Simulation summary

When Cd<sub>6</sub>S<sub>5</sub>Se (P-4m2, No. 115) is calculated with Stillinger-Weber (force field), the bulk modulus B<sub>0</sub> is 60 GPa.
We ran SevenNet-l3i5 (machine-learned potential) on Sc<sub>2</sub>InN<sub>3</sub> (P-3m1, No. 164) and found that its bulk modulus B<sub>0</sub> is 180 GPa.
When tetragonal PtS is calculated with PET-OMat-S (machine-learned potential), the bulk modulus B<sub>0</sub> is 112 GPa.
When LiMgPt<sub>4</sub> (P-6, No. 174) is calculated with MACE-MPA-0 (machine-learned potential), the bulk modulus B<sub>0</sub> is 154 GPa.
When PbSi<sub>4</sub>C<sub>5</sub> (R3m, No. 160) is calculated with PET-OMat-S (machine-learned potential), the bulk modulus B<sub>0</sub> is 169 GPa.
We ran RPBE on rock salt TaC (Fm-3m, No. 225) and found that its bulk modulus B<sub>0</sub> is 316 GPa. Measurements on it find a bulk modulus of 330 GPa (298 K, isothermal).
When TiSiC<sub>2</sub> (P6<sub>3</sub>mc, No. 186) is calculated with PET-OMat-S+D3(BJ) (machine-learned potential), the bulk modulus B<sub>0</sub> is 185 GPa.
We ran SevenNet-l3i5 (machine-learned potential) on Sr<sub>2</sub>ZrHfO<sub>6</sub> (Pmm2, No. 25) and found that its bulk modulus B<sub>0</sub> is 144 GPa.
We ran MACE-MPA-0+D3(BJ) (machine-learned potential) on SnPtS4 (P-3m1) and found that its bulk modulus B<sub>0</sub> is 48 GPa.
When wurtzite InSb is calculated with PET-OMat-S+D3(BJ) (machine-learned potential), the bulk modulus B<sub>0</sub> is 38 GPa. Experiment gives InSb (F-43m) a bulk modulus of 46.6 GPa (300 K, from measured elastic constants).
When MgCdZnO3 (P3m1) is calculated with DFT-PBEsol, the bulk modulus B<sub>0</sub> is 117 GPa.
We ran MACE-MPA-0 (machine-learned potential) on ScTaReZn (F-43m, No. 216) and found that its bulk modulus B<sub>0</sub> is 171 GPa.
When Ti<sub>6</sub>BSnSi (P-6, No. 174) is calculated with PET-OMat-S (machine-learned potential), the bulk modulus B<sub>0</sub> is 131 GPa.
We ran PET-OMat-S (machine-learned potential) on Cd<sub>4</sub>Bi<sub>6</sub>ICl (C2, No. 5) and found that its bulk modulus B<sub>0</sub> is 15 GPa.
We ran PET-OMat-S (machine-learned potential) on IrCoSi<sub>2</sub> (Pmc2<sub>1</sub>, No. 26) and found that its bulk modulus B<sub>0</sub> is 201 GPa.
We ran SevenNet-l3i5+D3(BJ) (machine-learned potential) on InGa<sub>2</sub>N<sub>3</sub> (P6<sub>3</sub>mc, No. 186) and found that its bulk modulus B<sub>0</sub> is 155 GPa.
When Ge2SSe (Pmn21) is calculated with rVV10, the bulk modulus B<sub>0</sub> is 29 GPa.
When Ga3AlN4 (P3m1) is calculated with DFT-PBEsol, the bulk modulus B<sub>0</sub> is 192 GPa.
We ran PET-MAD-S 1.6 (machine-learned potential) on Hf2Ti2CN3 (Cm) and found that its bulk modulus B<sub>0</sub> is 236 GPa.
When InMo (Pm-3m, No. 221) is calculated with DFT-PBE, the bulk modulus B<sub>0</sub> is 146 GPa.
When Ca2GeO4 (P21/c) is calculated with rigid-ion Morse (force field), the bulk modulus B<sub>0</sub> is 69 GPa.
We ran DFT-PBEsol on SrAl2ZrO6 (P4/mmm) and found that its bulk modulus B<sub>0</sub> is 205 GPa.
We ran DFT-PBE on Sc<sub>3</sub>Y<sub>2</sub>GaN<sub>6</sub> (R3, No. 146) and found that its bulk modulus B<sub>0</sub> is 131 GPa.
When WMoS<sub>2</sub>Te<sub>2</sub> (P-6m2, No. 187) is calculated with rVV10, the bulk modulus B<sub>0</sub> is 50 GPa.